DFT results

At the GFN1-xTB (tight binding) level, GeSi2N4 (No. 6) (+1.5% uniaxial strain along [100]) shows a volume of 12 A^3/atom.
According to LDA+SOC, SnSSe (No. 186) has a volume of 22 A^3/atom.
According to vdW-DF, ScAl3O6 (R3) has a theoretical band gap of 5.0 eV.
According to rev-vdW-DF2, ReZrS2Te2 (No. 187) (at 1 GPa) has a volume of 22 A^3/atom.
According to revPBE+D3(BJ), SnZnPAs (No. 25) (-0.5% uniaxial strain along [010]) has an E(ε) − E(0) of 0.188 meV per atom and a tension-positive uniaxial stress of -0.499 GPa.
At the MS2 level, Al2GaAs3 (No. 156) shows a hole effective mass mh* harmonically averaged over directions of 0.211 mₑ.
At the PW91 level, ordered Ga0.5Al0.5As0.5Sb0.5 (No. 156) shows a volume of 27 A^3/atom.
According to SevenNet-0 (machine-learned potential), ordered W0.75Mo0.25O3 (No. 123) (+1.2% biaxial strain in the (110) plane) has a volume of 15 A^3/atom.
According to PET-OMat-S (machine-learned potential), CSi5 (No. 157) has a wavenumber of the lowest-lying optical phonon at the Brillouin zone centre (negative if imaginary) of 134.5 cm-1.
At the r2SCAN level, ordered CoGe0.25Si0.75 (No. 146) (at 6 GPa) shows an a of 6.203 Å, a c-axis lattice parameter of 7.651 Å, a mass per unit volume of 7.672 g/cm³, a nearest-neighbor distance averaged over all atoms of 2.296 Å, a shortest bond length from Co to its first coordination sphere of 2.285 Å and a distance from Co to its farthest first-shell neighbor of 2.737 Å.
According to PBEsol, CaIrO3 (Cmcm) has a formation energy per atom of -1.8 eV atom⁻¹.
According to GW (G0W0 from PBE), ZrGeO4 (P-4m2) has a theoretical lowest direct bandgap of 2.052 eV.
According to PBE, W2MoGeSi5 (Cm) (+0.75% biaxial strain in the (001) plane) has an a of 12.24 Å, a lattice parameter b of 4.626 Å, a c-axis lattice parameter of 4.575 Å, a mass per unit volume of 8.834 g/cm³, a nearest-neighbor distance averaged over all atoms of 2.617 Å and a shortest bond length from Si to its first coordination sphere of 2.595 Å.
According to PET-OMat-S (machine-learned potential), GeTiO4 (F-43m) has a volume of 23 A^3/atom.
According to PBEsol, Ca2SeSO2 (No. 160) has a mass per unit volume of 3.327 g/cm³, a nearest-neighbor distance averaged over all atoms of 1.976 Å, an a of 3.979 Å, a c-axis lattice parameter of 24.37 Å and a mean Ca-site bond distance (CN = 3) of 2.345 Å.
According to PBE, Cu3LiSi2 (No. 164) has a formation energy per atom of 0.1 eV atom⁻¹.
According to PBE+SOC, In2Sn2O7 (Fd-3m) has a volume of 13 A^3/atom.
According to HSE06@PBE, GeSi2O6 (No. 5) (-1.5% uniaxial strain along [001]) has a theoretical lowest direct bandgap of 6.698 eV.
At the r2SCAN+rVV10 level, ordered HfS0.5Se1.5 (No. 156) (-2% biaxial strain in the (0001) plane) (remark: without LO-TO splitting) shows an ω_max(Γ) of 320 cm-1.
At the SCAN level, K3RbSeTe4 (Ima2) (remark: doubtful: it includes the strain energy of another functional's geometry) shows an E − E(R3m ordering) of -0.893 meV per atom.
At the PBEsol level, ordered Ga1.5Al0.5O3 (No. 8) (-0.5% biaxial strain in the (010) plane) shows an E(ε) − E(0) of 0.716 meV per atom and a mean biaxial stress (tension positive) of -1.925 GPa.
According to PET-OMat-S (machine-learned potential), Fe2AsI (No. 187) (remark: without LO-TO splitting) has an ω_max(Γ) of 279 cm-1.
According to RPBE, CuBiS2 (Pnma) (+1.2% biaxial strain in the (001) plane) has a hole effective mass mh* harmonically averaged over directions of 3.590 mₑ, an E(ε) − E(0) of 1.231 meV per atom and a mean biaxial stress (tension positive) of 0.691 GPa.
In experiments on unstrained BaMn2Bi2 (ThCr2Si2-type, I4/mmm), the ordered moment is 3.83 μB (single crystal, for Mn, 4 K, single-crystal neutron diffraction). According to PBE, BaMn2Bi2 (I4/mmm) (+3.6% biaxial strain in the (100) plane, other dimensions held) has a largest single-site spin moment (m_max) of 3.858 μB.
According to LDA (VWN), Ni2PdRuGe4 (No. 6) has a N(E) within ~0.2 eV of EF of 0.329 states/eV per atom.
According to rev-vdW-DF2, Sc2Ge2Te5 (No. 164) (P-3m1 order with 29% unlike pairs) has a volume of 29 A^3/atom.
Experimentally, unstrained CdO (rocksalt, Fm-3m) has a highest zone-centre phonon of 262 cm⁻¹ (infrared measurements). At the PBEsol level, wurtzite CdO (P63mc) (+1% biaxial strain in the (11-20) plane) (remark: without LO-TO splitting) shows an ω_max(Γ) of 438 cm-1.
At the r2SCAN level, ordered Sn0.25Ge0.5Si0.25O2 (No. 12) (+0.5% biaxial strain in the (001) plane) shows a theoretical band gap of 2.6 eV.
According to rev-vdW-DF2, Al2Ga3YN6 (No. 8) has a formation energy per atom of -1.0 eV atom⁻¹.
At the LAK level, pyrite-type NiS2 shows a N(E) within ~0.4 eV of EF of 0.770 states/eV per atom.
At the LDA level, FePd (No. 221) shows a volume of 13 A^3/atom.
According to PBE, PtRbCsI6 (No. 216) has a bulk modulus B0 of 9 GPa.